DFT results

- Al1 As2 In3 Te3 (space group #8): HSE06 hybrid DFT volume 32.0 A^3/atom
- LiTaMoO6 (space group R3): r2SCAN with independent particles and G0W0's gap independent-particle electronic dielectric constant 5.05, Abbe no. 19.9, difference in optical absorption threshold between polarizations 0.00 eV, maximum theoretical power conversion efficiency (PCE) of a solar absorber layer 500 nm thick 0.0 %, α at λ = 285 nm 2.81 per μm
- Au1 Cs3 Ge4 (space group #59): r2SCAN meta-GGA calculated E_g 1.10 eV
- cesium lithium molybdate (space group #7): r2SCAN+U calculated E_g 5.03 eV; vs measured: CsLiMoO4 (F-43m): optical gap 4.2 eV (single crystal, optical absorption edge)
- Au2 In1 Sc1 (space group #225): r2SCAN meta-GGA net magnetic moment μ 0.00 Bohr magnetons per atom
- Na3Ti2Si2O8(PO4) (space group Cc): r2SCAN meta-GGA static dielectric constant ε_0 12.3
- Hg3 Li2 (space group #127): DFT (PBEsol) net magnetic moment μ 0.00 Bohr magnetons per atom
- LiMgSb (space group P63mc): r2SCAN meta-GGA volume 24.4 A^3/atom
- Pb6 S7 Tl1 (space group #2): r2SCAN meta-GGA formation energy per atom -0.61 eV per atom
- Al1 Li5 Sn1 Zn1 (space group #160): r2SCAN meta-GGA density 3.14 g/cc, E_hull (compound itself excluded from the hull) 45 meV/atom, atomization energy per atom 2.32 eV per atom, D(E_F) 0.27 per eV per atom
- Mg3SbAs (space group R-3): r2SCAN meta-GGA formation energy per atom -0.58 eV per atom
- Ta3 Te2 (space group #139): r2SCAN+rVV10 net magnetic moment μ 0.00 Bohr magnetons per atom
- Cl4 Cu1 Y1 (space group #88): the Bethe-Salpeter equation (on r2SCAN's bands) BSE-calculated electron–hole binding energy of the lowest-lying spin-singlet exciton 0.757 eV, energy separation from S_1 to the first bright excitonic state 0.000 meV, total oscillator strength per unit volume of the lowest-energy bright exciton 0.16 per nm³, first bright exciton's oscillator strength in its most strongly absorbed polarisation 0.5 per nm³, ΔE_ST 104.6 meV
- F8 Hg2 Na1 Ta1 (space group #163): HSE06 hybrid DFT formation energy per atom -2.59 eV per atom
- I1 O3 P1 Zn1 (space group #4): r2SCAN+rVV10 density 3.73 g/cc, E_hull (compound itself excluded from the hull) 49 meV/atom, atomization energy per atom 4.35 eV per atom
- bismuth selenobromide (space group #62), element: Se: r2SCAN meta-GGA mean screening shift of the Se 3d5/2 core level 0.30 eV
- Bi1 Nb2 S4 (space group #166): r2SCAN meta-GGA net magnetic moment μ 0.00 Bohr magnetons per atom
- Y2Pd2Pb (space group P4/mbm), wavelength: 633, thickness: 10: DFT (PBE) chroma C* 3, flat-surface absorptance averaged over the solar spectrum 40 %, visible light transmittance of a 10 nm thick film 22 %, width of the photon-energy interval showing hyperbolic behaviour 0.00 eV
- As1 Na1 S2 (space group #15): r2SCAN meta-GGA (remark: without LO-TO splitting) ω_max(Γ) 372 cm^-1
- C1 F2 Y2 (space group #166), temperature: 600, doping: 20: r2SCAN meta-GGA electron m*_cond at n = 10²⁰ cm⁻³ and 600 K 0.61 mₑ, complexity factor (n-type, 10²⁰ carriers/cm³, 600 K) 4.6, n-type PF_max (best axis, 600 K, τ = 10 fs) 63.8 μW/(cm K²), hole conductivity effective mass m*_c (p = 10²⁰ cm⁻³, T = 600 K) 2.97 mₑ, p-type Fermi surface complexity factor N_v*K* at 10²⁰ cm⁻³ and 600 K 3.6, best-axis power factor S²σ at optimal hole doping at 600 K for a relaxation time of 10 fs 87.6 μW/(cm K²)
- Br1 Mg1 N1 Zn1 (space group #24): r2SCAN meta-GGA density 4.06 g/cc, atomization energy per atom 3.17 eV per atom
- rock-salt MgS (space group Fm-3m): r2SCAN meta-GGA (remark: without LO-TO splitting) ω_max(Γ) 237 cm^-1; vs measured: highest zone-centre phonon 240 cm⁻¹ (infrared spectroscopy)
- CuAl2-type CuIn2: linear response in r2SCAN λ 0.54
- Pt2Ge (space group I4/mmm): r2SCAN+rVV10 calculated E_g 0.00 eV
- In8 Lu1 P9 S36 (space group #82): r2SCAN+rVV10 formation energy per atom -0.54 eV per atom
- La2 Mo1 O6 (space group #142): r2SCAN meta-GGA (remark: without LO-TO splitting) ω_max(Γ) 916 cm^-1
- Cu1 Hf1 Na1 Se3 (space group #63): r2SCAN meta-GGA hole effective mass in the heaviest direction 35.26 mₑ, splitting between the top two valence bands at the VBM 0.27 eV, closest approach in energy of the next band to the lowest conduction band in the vicinity of the CBM 0.02 eV, closest approach in energy of the top valence band to the next lower band around the VBM 0.20 eV, magnitude of the exchange splitting of the conduction band edge 0.00 eV, energy separation between the VBM and the opposite-spin valence band edge 0.00 eV
- Be1 Li1 Pt2 (space group #225): r2SCAN meta-GGA room-temperature resistivity 2.7 micro-ohm cm
- B1 Ca2 Cl1 N2 (space group #166), gap: own, wavelength: 589, thickness: 500: r2SCAN with independent particles and r2SCAN's gap, where absorption reaches 1 per μm (remark: by direct transitions alone, 1.04 eV above the indirect gap) photon energy at α = 1 × 10⁴ cm⁻¹ 4.58 eV
- Be1 Ca1 H1 P1 (space group #129): HSE06 hybrid DFT calculated E_g^dir 1.83 eV, density 2.40 g/cc, E_hull (compound itself excluded from the hull) 66 meV/atom
- Cs2 I1 Nb3 Sn5 (space group #166): r2SCAN meta-GGA density 5.15 g/cc, E_hull (compound itself excluded from the hull) 107 meV/atom, atomization energy per atom 3.87 eV per atom, D(E_F) 0.41 per eV per atom
- Cl1 Ir1 S1 (space group #59): r2SCAN+rVV10 electron effective mass 0.19 mₑ